Se substituting for S (site 1 of 2) in In3Ga3S2Te4 (Cm) (1 in 6) was studied in DD-r2SCANH, where its calculated largest energy gap near the Fermi level equals 1.977 eV and its calculated E_LUMO − E_HOMO equals 1.977 eV.
Within r2SCAN+D3(BJ), a neutral H interstitial defect in SrCaCu2F8 (I-4) (24 atoms per supercell) is found to have a calculated largest energy gap near the Fermi level of 2.669 eV and a calculated E_LUMO − E_HOMO of 0.000 eV.
Within HSE, KNa2LaCl6 (R3) is found to have a calculated largest energy gap near the Fermi level of 6.776 eV and a calculated E_LUMO − E_HOMO of 6.776 eV.
A neutral Na vacancy in Na2Pd3O4 (Immm) (36 atoms per supercell) was studied in DD-RSH-CAM (remark: doubtful), where its calculated largest energy gap near the Fermi level equals 2.200 eV, its net spin magnetisation per cell equals 0.500 Bohr magnetons and its maximum spin magnetic moment on a single atom equals 0.072 Bohr magnetons.
Substitutional P on the N site (site 6 of 8) in Sc4GaAl3N8 (Cm) (1/24 substitution) was studied in HSE, where its calculated largest energy gap near the Fermi level equals 3.770 eV and its calculated E_LUMO − E_HOMO equals 3.770 eV.
Within LC-ωPBE, Ti6Al2O (Fm-3m) is found to have a calculated largest energy gap near the Fermi level of 3.691 eV and a calculated E_LUMO − E_HOMO of 3.691 eV.
Experimentally, undoped CdSnAs2 (chalcopyrite, I-42d) has a band gap of 0.26 eV (298 K). Within HSE, substitutional Zn on the Cd site in chalcopyrite cadmium tin diarsenide (1/8 substitution) is found to have a calculated largest energy gap near the Fermi level of 0.228 eV and a calculated E_LUMO − E_HOMO of 0.228 eV.
Within rVV10, substitutional F on the O site in MoOBr4 (I4) (1/5 substitution) (remark: doubtful: the moment doesn't fit the electron count, so bands are partly filled on this k-mesh) is found to have a calculated largest energy gap near the Fermi level of 0.434 eV and a calculated E_LUMO − E_HOMO of 0.000 eV.
Within HSE, a neutral Au vacancy in Rb2KAu3Bi2 (R-3m) (32 atoms per supercell) (remark: doubtful: the cell, or its vacuum, may be too small for this result) is found to have a calculated largest energy gap near the Fermi level of 0.624 eV.
Within HSEsol, a neutral Cd antisite on the Mg site in MgCdZn2O4 (R3m) (32 atoms per supercell) is found to have a calculated largest energy gap near the Fermi level of 1.709 eV and a calculated E_LUMO − E_HOMO of 1.709 eV.
Within BEEF-vdW, a neutral Mg vacancy (site 2 of 4) in MgZnSe2 (Cm) (32 atoms per supercell) is found to have a calculated largest energy gap near the Fermi level of 1.521 eV and a calculated E_LUMO − E_HOMO of 0.000 eV.
LaCoN3 (C2/m) was studied in MS1, where its calculated largest energy gap near the Fermi level equals 0.829 eV and its calculated E_LUMO − E_HOMO equals 0.829 eV.
Within HISS, substitutional Si on the Al site in ZnCrAlS4 (Imma) (1/4 substitution) (remark: doubtful: the moment doesn't fit the electron count, so bands are partly filled on this k-mesh) is found to have a calculated largest energy gap near the Fermi level of 1.804 eV, a calculated E_LUMO − E_HOMO of 0.000 eV, a net spin magnetisation per cell of 11.5 Bohr magnetons and a maximum spin magnetic moment on a single atom of 2.953 Bohr magnetons.
Within HSE, a neutral H vacancy in Sc2CrH6 (Fm-3m) (36-atom cell) is found to have a calculated largest energy gap near the Fermi level of 1.312 eV, a calculated E_LUMO − E_HOMO of 1.312 eV and a net spin magnetisation per cell of 1 Bohr magnetons.
Within rev-vdW-DF2, BaSeS (Cmcm) is found to have a calculated largest energy gap near the Fermi level of 0.907 eV and a calculated E_LUMO − E_HOMO of 0.907 eV.
In experiments on undoped Sr3V2O8 (R-3m), the band gap is 3.45 eV (powder, 295 K, UV-visible diffuse reflectance). Within HSE, substitutional Mg on the vanadium site in palmierite-type strontium orthovanadate (1/4 substitution) is found to have a calculated largest energy gap near the Fermi level of 1.683 eV, a net spin magnetisation per cell of 3 Bohr magnetons and a maximum spin magnetic moment on a single atom of 0.654 Bohr magnetons.